| crystal | space group | system | theory | result | observed |
|---|---|---|---|---|---|
| TaBa₃NaO₆ | R-3c | - | HSE06 | calculated electronic band gap 4.93 eV | - |
| ZnNdAsO | P4/nmm | - | HSE06 | mass per unit volume 6.72 g/cm3; decomposition energy (negative if stable) -78 meV/atom | - |
| sodium disilicate | Pbcm | - | HSE06 | calculated electronic band gap 6.22 eV | - |
| GaNaSb₂ | P4₂/mnm | - | r2SCAN+rVV10 | net spin moment 0.00 Bohr magnetons per atom | - |
| (010)-oriented AlCdSbTe surface | Pmn2₁ | - | r2SCAN+rVV10 | surface energy σ 0.35 J m-2 | - |
| Ga2AlIrO6 | P21/m | - | HSE06 | mean atomic volume 10.6 Å³ per atom | - |
| Ta₂Sn₃Zn₂O₁₃ | P2₁/c | - | r2SCAN | r2SCAN electronic dielectric constant 4.36 | - |
| PdSr₂O₃ | Immm | - | HSE06 | calculated lowest direct bandgap 2.31 eV; calculated band gap in the presence of spin-orbit coupling 2.04 eV | - |
| Hf3HgB5H | P-3m1 | - | r2SCAN | mean atomic volume 11.2 Å³ per atom | - |
| rutile SnO2 | P42/mnm | - | HSE06 | calculated lowest direct bandgap 2.93 eV; mass per unit volume 6.94 g/cm3; decomposition energy (negative if stable) -458 meV/atom | band gap = 3.6 eV (tetragonal), density = 7 g/cm³ (288 to 298 K) |
| SbSe₂ | C2/m | - | G0W0 with spin-orbit coupling | calculated electronic band gap 1.17 eV | - |
| AuLuO₂ | R-3m | - | HSE06 | hole Fermi surface complexity factor (HSE06) 11.7; HSE06 hole effective mass along the lightest direction 0.49 m₀; largest principal hole effective mass (HSE06) 2.75 m₀; smallest HSE06-calculated vertical energy distance from the hole band to the next band near the VB edge 1.07 eV; assured hole Fermi surface complexity factor (HSE06) 11.2; assured hole density-of-states effective mass (HSE06) 2.90 m₀ | - |
| NaInTe | Cmcm | (010) surface | r2SCAN | surface energy σ 0.17 J m-2 | - |
| Al₃CoZr₂ | R-3m | - | r2SCAN | bulk modulus K 125 GPa | - |
| CrAlS₃ | Cmc2₁ | - | r2SCAN+rVV10 | modulus of elasticity in shear 26 GPa; Young's modulus of elasticity 65 GPa | - |
| Ir₂Nb₂Ca | I4/mmm | - | r2SCAN | net spin moment 0.00 Bohr magnetons per atom | - |
| ordered Hg₀.₇₅Zn₀.₂₅F | P2₁/c | - | r2SCAN+rVV10 | enthalpy of formation -1.65 eV per atom | - |
| Y₃PON₄ | I4/mcm | - | r2SCAN | mean atomic volume 11.9 Å³ per atom | - |
| La3Cu5 | R-3m | - | r2SCAN | modulus of elasticity in shear 15 GPa; Young's modulus of elasticity 40 GPa | - |
| IrKS₂ | P-3m1 | - | r2SCAN | net spin moment 0.00 Bohr magnetons per atom | - |
| Li3Pr2(BO3)3 | P21/c | - | r2SCAN | mean atomic volume 10.5 Å³ per atom | volume = 10.34 Å³/atom (diffraction) |
| (11-2)-oriented ordered Sn₀.₁Si₀.₉ surface | C2/m | - | r2SCAN | surface energy σ 1.37 J m-2 | - |
| IrRu₇La₃BaB₈ | P-1 | - | r2SCAN | E_surf for the lowest-energy termination of the most easily formed face 0.41 J m-2; work function ϕ of the energetically favoured termination of the easiest-to-form crystal face 1.90 eV | - |
| MnCo | Pm-3m | - | r2SCAN | mass per unit volume 8.25 g/cm3; decomposition energy (negative if stable) 71 meV/atom; E_coh per atom 4.10 eV per atom; density of states at the Fermi energy 0.74 per eV per atom | - |